We ran DFT-PBE on the scandium yttrium nitride Sc<sub>4</sub>YN<sub>5</sub> (space group C2/m, #12) and found that its E<sub>f</sub> is -1.84 eV/atom. We ran PET-OMAD-S (machine-learned potential) on AlB2N2P (space group Imm2) and found that its E<sub>f</sub> is -0.75 eV/atom. When SnCdSSe (space group Pmm2, #25) is calculated with DFT (LDA), the E<sub>f</sub> is -0.32 eV/atom. When Zn<sub>3</sub>SeTe<sub>2</sub> (space group Cmc2<sub>1</sub>, #36) is calculated with DFT-PBE, the E<sub>f</sub> is -0.53 eV/atom. We ran DFT-PBE on the magnesium chromium oxide MgCrO<sub>2</sub> (space group R-3m, #166) (remark: not the ground state; doubtful: it includes the strain energy of another functional's geometry) and found that its E<sub>f</sub> is -1.86 eV/atom. We ran DFT (LDA) on the osmium cobalt nickel silicide OsCoNiSi<sub>6</sub> (space group Imm2, #44) and found that its E<sub>f</sub> is -0.44 eV/atom. Experiment gives InSb (F-43m) a formation enthalpy of -30.5 kJ/mol, or -0.158 eV/atom. We ran DFT-PBEsol on the indium antimonide InSb (space group P6<sub>3</sub>/mmc, #194) and found that its E<sub>f</sub> is 0.03 eV/atom. We ran DFT (r2SCAN) on Si4C3Ge (space group P3m1) (remark: doubtful: it includes the strain energy of another functional's geometry) and found that its E<sub>f</sub> is 0.06 eV/atom. Experimentally, HfO2 (P21/c) has a formation enthalpy of -1145 kJ/mol (298 K, Barin thermochemical tables). We ran MACE-MPA-0 (machine-learned potential) on anatase HfO<sub>2</sub> and found that its E<sub>f</sub> is -3.73 eV/atom. When AlBNSb (space group P-6m2, #187) is calculated with PBE+D3(BJ), the E<sub>f</sub> is 0.37 eV/atom. We ran PBE+D3(BJ) on SnPtSSe<sub>3</sub> (space group P3m1, #156) (remark: doubtful: it relaxed to a cell whose proportions differ from the given one's by over 8%) and found that its E<sub>f</sub> is -0.40 eV/atom. We ran BLYP on W<sub>2</sub>Mo<sub>2</sub>Se<sub>3</sub>Te<sub>5</sub> (space group P3m1, #156) (remark: doubtful: it includes the strain energy of another functional's geometry) and found that its E<sub>f</sub> is -0.18 eV/atom. When LaNbO4 (space group P21/c) is calculated with DFT-PBE, the E<sub>f</sub> is -3.07 eV/atom. When B2NAs (space group P-6m2) is calculated with rev-vdW-DF2 (remark: doubtful), the E<sub>f</sub> is 0.62 eV/atom. We ran PET-OMAD-S (machine-learned potential) on In<sub>2</sub>Al<sub>8</sub>P<sub>5</sub>Sb<sub>5</sub> (space group Cm, #8) and found that its E<sub>f</sub> is -0.25 eV/atom. When Ni2AgSn (space group Fm-3m) is calculated with DFT (r2SCAN), the E<sub>f</sub> is 0.01 eV/atom. We ran DFT-PBEsol on In<sub>2</sub>NSb (space group P-4m2, #115) and found that its E<sub>f</sub> is 0.25 eV/atom. When Co2NiSi6 (space group Immm) is calculated with SCAN (remark: doubtful: it includes the strain energy of another functional's geometry), the E<sub>f</sub> is -0.44 eV/atom. When a 2D sheet of WSSe is calculated with r2SCAN+SOC, the E<sub>f</sub> is -0.73 eV/atom. We ran DFT-PBEsol on Ag<sub>2</sub>ZnHgAs<sub>2</sub>S<sub>6</sub> (space group P1, #1) and found that its E<sub>f</sub> is -0.23 eV/atom. When VNbO4 (space group P21/c) (spins ferromagnetic) is calculated with DFT-PBE, the E<sub>f</sub> is -2.53 eV/atom. When the titanium chromium nitride Ti<sub>3</sub>CrN<sub>4</sub> (space group C2/m, #12) is calculated with optB86b-vdW (remark: doubtful: it includes the strain energy of another functional's geometry), the E<sub>f</sub> is -1.60 eV/atom. We ran DFT-PBEsol on the lithium indium bismuth sulfide Li<sub>2</sub>InBiS<sub>4</sub> (space group C2/m, #12) and found that its E<sub>f</sub> is -0.85 eV/atom. In the lab, AlB2 (P6/mmm) shows a formation enthalpy of -0.231 eV/atom (hexagonal). We ran DFT-PBE on the aluminum boride AlB<sub>2</sub> (space group P6/mmm, #191) and found that its E<sub>f</sub> is -0.04 eV/atom.